DFT-LDA gives Cu1 Ge1 Si1 Ti1 [P4/nmm] a density of states within about 0.4 eV of the Fermi level of 0.459 states/eV per atom. r2SCAN+SOC predicts that a neutral Pt antisite on the Ru site (Pt_Ru) in RuRhPt6 intermetallic [P4/mmm] (32-atom supercell, referenced to the pure elements) (remark: doubtful: it includes the strain energy of another functional's geometry) has a formation energy of -0.16 eV. r2SCAN meta-GGA predicts that Ta4Pd intermetallic [Fmmm] has a volume of 17.3 Å³ per atom. r2SCAN meta-GGA predicts that a neutral Ag-site vacancy (V_Ag) in Mg4Ag2Cu intermetallic [R-3m] (28-atom host supercell) has a mean outward shift of the defect site's first shell of neighbours of -0.020 Å and a largest shift of a host atom of 0.248 Å. HSE06 hybrid DFT gives Ta-site Bi (Bi_Ta) in a sheet of Hf2 S1 Se5 Ta1 (1 of 5 replaced) a work function of 5.05 eV. vdW-DF-C09 predicts that the (11-20) surface of AgInSe2 [R3m] (8.6 Å film) has a computed band gap of 0.73 eV. When bulk AgInSe2 (chalcopyrite, I-42d) is measured, the band gap is 1.24 eV (300 K). r2SCAN+rVV10 predicts that BaPtAl2 [R3m] has a volume of 25.2 Å³ per atom. r2SCAN+D3(BJ)-ATM predicts that a neutral W vacancy in V2W [I4/mmm] (27-atom cell) has a density of states within about 0.4 eV of the Fermi level of 1.219 states/eV per atom. DFT (PBEsol) predicts that the chromium aluminum fluoride CrAlF6 [R-3] (remark: doubtful) has a hole mass (harmonic mean over directions) of 5.995 m_e. BEEF-vdW gives Cu2 Hf1 S1 Se2 [C2/m] a computed band gap of 0.76 eV. r2SCAN meta-GGA predicts that a neutral He interstitial defect (He_i) in As1 Br2 Ca4 P1 [P2/m] (32-atom host supercell) has a computed widest gap near the Fermi level of 1.808 eV and a computed gap between filled and empty levels of 1.808 eV. PBEsol+D3(BJ)-ATM gives a neutral Np-site vacancy (V_Np) in neptunium sulfide NpS [Fm-3m] (32-atom host supercell) a density of states within about 0.4 eV of the Fermi level of 2.761 states/eV per atom, a spin polarisation near the Fermi level of 79.86 % and a largest spin moment on one atom of 3.335 μB. DFT (PBEsol) predicts that C1 Cr1 Ge1 Mn2 [I4/mcm] (remark: doubtful) has a formation energy of -0.17 eV per atom. vdW-DF3-opt2 predicts that Y2BiO2 [I4/mmm] has a density of states within about 0.4 eV of the Fermi level of 0.129 states/eV per atom. mBEEF predicts that CuCoAl intermetallic [P-62m] (remark: doubtful: it includes the strain energy of another functional's geometry) has a formation energy of -0.19 eV per atom. r2SCAN meta-GGA gives a (101) slab of BaCaGa intermetallic [P4/nmm] (12.9 Å thick layer) a density of states within about 0.2 eV of the Fermi level of 1.589 states/eV per atom. DFT (PBEsol) gives AgCu4Bi intermetallic [F-43m] (remark: doubtful) a density of states within about 0.4 eV of the Fermi level of 0.244 states/eV per atom. PET-OMAD-S (machine-learned potential) gives a neutral Pd antisite on the Au site (Pd_Au) in barium palladium gold silicide Ba2PdAu6Si [R-3m] (30-atom supercell, referenced to the pure elements) a formation energy of -0.14 eV. DFT-LDA predicts that the (001) surface of SrCa4Ag2 [P21/m] (8.2 Å film) has a work function of 2.75 eV. HSE06 hybrid DFT predicts that O-site Se (Se_O) (next to 2 Ba and 4 Sr) in ordered Ba0.2Sr0.8O [C2/m] (x_Se = 6.67%) has a computed widest gap near the Fermi level of 3.906 eV and a computed gap between filled and empty levels of 3.906 eV. r2SCAN meta-GGA gives Ag7Sn [Fm-3m] (remark: doubtful) a density of states within about 0.4 eV of the Fermi level of 0.274 states/eV per atom. r2SCAN meta-GGA predicts that a neutral Mg-site vacancy (V_Mg) (next to 1 Ca, 5 Mg and 4 Rh) in CaMg8Rh4 intermetallic [C2/m] (26-atom host supercell) has a density of states within about 0.4 eV of the Fermi level of 0.477 states/eV per atom. revPBE0 predicts that Cs2MgCl4 [I4/mmm] has a volume of 33.6 Å³ per atom. As measured, Cs2MgCl4 (Pnma) has a volume of 34.72 Å³/atom (diffraction). PET-OMat-S (machine-learned potential) predicts that Fe5Al2 [R-3m] (remark: without LO-TO splitting) has a highest zone-center phonon frequency of 372 cm⁻¹. vdW-DF-C09 predicts that ordered PdSe1.75S0.25 [P3m1] (remark: doubtful: it includes the strain energy of another functional's geometry) has an energy of mixing from PdSe2 and PdS2 in the P-3m1 structure of 3.191 meV/atom. DFT-LDA gives the (100) surface of FeF2 [C2/m] (7.7 Å film) (remark: not the ground state) a work function of 6.14 eV. HSE06 hybrid DFT predicts that a (010) slab of Ag2 Ge1 S1 Se2 [Cmc21] (3.6 Å thick layer) has a mean distance to the nearest neighbour of 2.314 Å, a distance between the film's outermost nuclei of 2.248 Å and a shortest distance between two atoms of 2.131 Å. r2SCAN meta-GGA gives ordered PbS0.25Se0.5Te0.25 [P2/m] a lattice constant a of 7.620 Å, a lattice constant b of 4.400 Å and a lattice constant c of 7.626 Å. revPBE0 predicts that a neutral P-site vacancy (V_P) in As1 Cd1 P1 Sn1 [P1] (32-atom host supercell) (remark: doubtful: a hybrid seldom loses a moment, so this one has probably kept a false state from its start) has a computed widest gap near the Fermi level of 0.442 eV, a computed gap between filled and empty levels of 0.000 eV, a net spin moment of the cell of 0.000 μB and a largest spin moment on one atom of 0.000 μB. vdW-DF3-opt1 predicts that a (110) slab of ordered AgTe0.5S0.5 [Cmc21] (12.2 Å thick layer) has a computed band gap of 0.00 eV. PBEsol+D3 predicts that Ga4P3Bi [P-43m] has a volume of 22.6 Å³ per atom. r2SCAN meta-GGA predicts that Hf3MnIr2 intermetallic [P4/mmm] has a density of states within about 0.4 eV of the Fermi level of 0.425 states/eV per atom.